{"formula": "MoPd12Sn3", "sg": "P4/mmm, No. 123", "xc": "r²SCAN", "remark": "metallic, and in good metals electrons carry most of the heat", "bulk modulus divided by modulus of rigidity": 2.61, "longitudinal speed of sound [km/s]": 4.83, "transverse elastic wave velocity v_t [km/s]": 2.43, "mean sound speed [km/s]": 2.73, "characteristic Debye temperature Θ [K]": 324, "κ_L,min [W/m·K]": 0.86}
{"formula": "FeNi", "sg": "P-6m2, No. 187", "xc": "r²SCAN", "saturation magnetisation μ_0M_s [T]": 1.79, "DOS spin polarization at E_F [%]": -58, "observed": "FeNi (Fm-3m): saturation magnetisation = 1.6 T (300 K, saturation flux density, quasi-static)"}
{"formula": "Mg8Sn2Si", "sg": "C2/m, No. 12", "xc": "r²SCAN", "theoretical band gap E_g [eV]": 0.0}
{"formula": "Zr2TiInC", "sg": "P4/mmm, No. 123", "xc": "r²SCAN", "average volume of zirconium atoms by Bader partitioning [Å^3]": 15.8, "average volume of titanium atoms by Bader partitioning [Å^3]": 12.6, "average volume of indium atoms by Bader partitioning [Å^3]": 30.1, "average volume of carbon atoms by Bader partitioning [Å^3]": 15.0}
{"formula": "Sr2CaIn2Bi4", "sg": "C2/m, No. 12", "xc": "r2SCAN+rVV10", "V_zz at the Sr nucleus [×10²¹ V/m²]": 1.49, "electric field gradient asymmetry η at the strontium nucleus": 0.27, "abs(C_Q) for Sr [MHz]": 11.0, "frequency of the uppermost Sr NQR line [MHz]": 1.82, "V_zz at the Ca nucleus [×10²¹ V/m²]": 1.24, "electric field gradient asymmetry η at the calcium nucleus": 0.87}
{"formula": "InIrO4", "sg": "I4_1md, No. 109", "xc": "r²SCAN", "In 5s orbital occupancy per atom": 0.5, "E_F-referenced center of mass of the occupied In 5s partial DOS [eV]": -5.81, "In 5p orbital occupancy per atom": 0.6, "E_F-referenced center of mass of the occupied In 5p partial DOS [eV]": -4.57, "Ir 5d orbital occupancy per atom": 6.4, "E_F-referenced center of mass of the occupied Ir 5d partial DOS [eV]": -4.13}
{"formula": "Cs2PbMnCl6", "sg": "Fm-3m, No. 225", "xc": "HSE", "theoretical smallest direct gap [eV]": 4.10, "theoretical energy gap including spin-orbit interaction [eV]": 3.55}
{"formula": "NaSbTe2", "sg": "R-3m", "xc": "HSE", "theoretical smallest direct gap [eV]": 1.46, "theoretical energy gap including spin-orbit interaction [eV]": 0.97, "theoretical spin-orbit-corrected direct band-gap energy [eV]": 1.15, "observed": "NaSbTe2 (alloy, Fm-3m): band gap = 0.47 eV"}
{"formula": "RbSnGeTe3", "sg": "Cmcm, No. 63", "xc": "r2SCAN+rVV10", "interband contribution to ε_2 at 0.5 eV": 4.7, "interband contribution to ε_2 at 0.75 eV": 1.7, "interband contribution to ε_2 at 1 eV": 2.2, "interband contribution to ε_2 at 1.25 eV": 6.8, "interband contribution to ε_2 at 1.5 eV": 9.8, "interband contribution to ε_2 at 2 eV": 8.9}
{"formula": "HgGa2TeSe3", "sg": "P1, No. 1", "xc": "r2SCAN+rVV10", "barycentre of the filled part of the Te 5s band referenced to the valence band edge E_v [eV]": -10.64, "Te 5p orbital occupancy per atom": 4.3, "barycentre of the filled part of the Te 5p band referenced to the valence band edge E_v [eV]": -2.10, "Se 4p orbital occupancy per atom": 4.6, "barycentre of the filled part of the Se 4p band referenced to the valence band edge E_v [eV]": -2.52}
{"formula": "Lu3Ni8Al", "sg": "P63/mmc", "xc": "r²SCAN", "hyperbolic bandwidth [eV]": 0.00, "avg. Im ε_inter for λ from 800 to 2500 nm": 52}
{"formula": "CdTeAt", "sg": "C2/m", "xc": "r2SCAN+rVV10", "valence-band density-of-states effective mass [m_0]": 1.2, "300 K effective density of valence-band states N_V [cm⁻³]": 3.2e+19, "energy spacing of the two uppermost valence bands [eV]": 0.38}